{"formula": "Hf5C2N3", "sg": "R-3m", "xc": "vdW-DF-C09", "formation energy [eV per atom]": -1.82}
{"formula": "monoclinic ordered Si0.5Ge2.5N4", "sg": "Pm", "xc": "rev-vdW-DF2", "remark": "doubtful: it includes the strain energy of another functional's geometry", "formation energy [eV per atom]": -0.22}
{"formula": "trigonal SbBP2", "sg": "P3m1", "xc": "PET-MAD-S 1.6 (machine-learned potential)", "formation energy [eV per atom]": 0.21}
{"formula": "triclinic ZrTiSi2O8", "sg": "P1", "xc": "DFT (PBE)", "formation energy [eV per atom]": -2.98}
{"formula": "rock-salt SnTe", "sg": "Fm-3m", "xc": "rev-vdW-DF2", "formation energy [eV per atom]": -0.31, "measured": "formation enthalpy = -59.4 kJ/mol"}
{"formula": "tetragonal RhIn3", "sg": "P42/mnm", "xc": "r2SCAN meta-GGA", "remark": "doubtful: it includes the strain energy of another functional's geometry", "formation energy [eV per atom]": -0.36}
{"formula": "hexagonal In2CO", "sg": "P-6m2", "xc": "MACE-MPA-0 (machine-learned potential)", "formation energy [eV per atom]": -0.07}
{"formula": "tetragonal BaPbTi2O6", "sg": "P4/mmm", "xc": "DFT (PBEsol)", "formation energy [eV per atom]": -2.81}
{"formula": "orthorhombic Hf2ZrNbO8", "sg": "C222", "xc": "DFT (PBEsol)", "formation energy [eV per atom]": -3.31}
{"formula": "hexagonal TiMoN2", "sg": "P-6m2", "xc": "DFT (PBEsol)", "formation energy [eV per atom]": -1.24}
{"formula": "hexagonal MgHfInC", "sg": "P-6m2", "xc": "DFT (PBEsol)", "formation energy [eV per atom]": -0.32}
{"formula": "InSe", "sg": "Pnnm", "case": "started as Pnnm", "xc": "DFT (PBEsol)", "formation energy [eV per atom]": -0.46, "measured": "InSe (R3m): formation enthalpy = -118 kJ/mol (powder, 298 K, standard enthalpy from Barin's thermochemical tables)"}
{"formula": "monoclinic CoNi2Mn", "sg": "P2/m", "xc": "DFT (PBEsol)", "formation energy [eV per atom]": 0.04}
{"formula": "Hf2ZrTi2N5", "sg": "I4/mmm", "xc": "rSCAN", "remark": "doubtful: it includes the strain energy of another functional's geometry", "formation energy [eV per atom]": -1.97}
{"formula": "orthorhombic AuAg2In2", "sg": "Aea2", "xc": "PET-OMAD-S (machine-learned potential)", "formation energy [eV per atom]": 0.03}
{"formula": "rhombohedral Mn6InO8", "sg": "R-3m", "xc": "PBE+U", "formation energy [eV per atom]": -1.75}
{"formula": "trigonal SnSSe", "sg": "P-3m1", "xc": "DFT-LDA", "remark": "doubtful: it includes the strain energy of another functional's geometry", "formation energy [eV per atom]": -0.42}
{"formula": "Ba2TiSnO6", "sg": "Fm-3m", "xc": "revPBE", "formation energy [eV per atom]": -2.57}
{"formula": "orthorhombic PdNiGe2", "sg": "Pmn21", "xc": "SCAN", "remark": "doubtful: it includes the strain energy of another functional's geometry", "formation energy [eV per atom]": -0.40}
{"formula": "orthorhombic LaPb2NbO6", "sg": "Pmm2", "xc": "DFT (PBEsol)", "formation energy [eV per atom]": -2.26}
{"formula": "trigonal LaYO3", "sg": "P3m1", "xc": "MACE-MPA-0 (machine-learned potential)", "formation energy [eV per atom]": -3.60}
{"formula": "monoclinic W2V2S7Se", "sg": "Pm", "xc": "PBE+D3(BJ)", "formation energy [eV per atom]": -0.92}
{"formula": "TiSn2SiO8", "sg": "P-1", "xc": "MACE-MPA-0 (machine-learned potential)", "formation energy [eV per atom]": -2.34}
{"formula": "hexagonal Dy8MnGa3", "sg": "P63mc", "xc": "DFT (PBE)", "formation energy [eV per atom]": -0.31}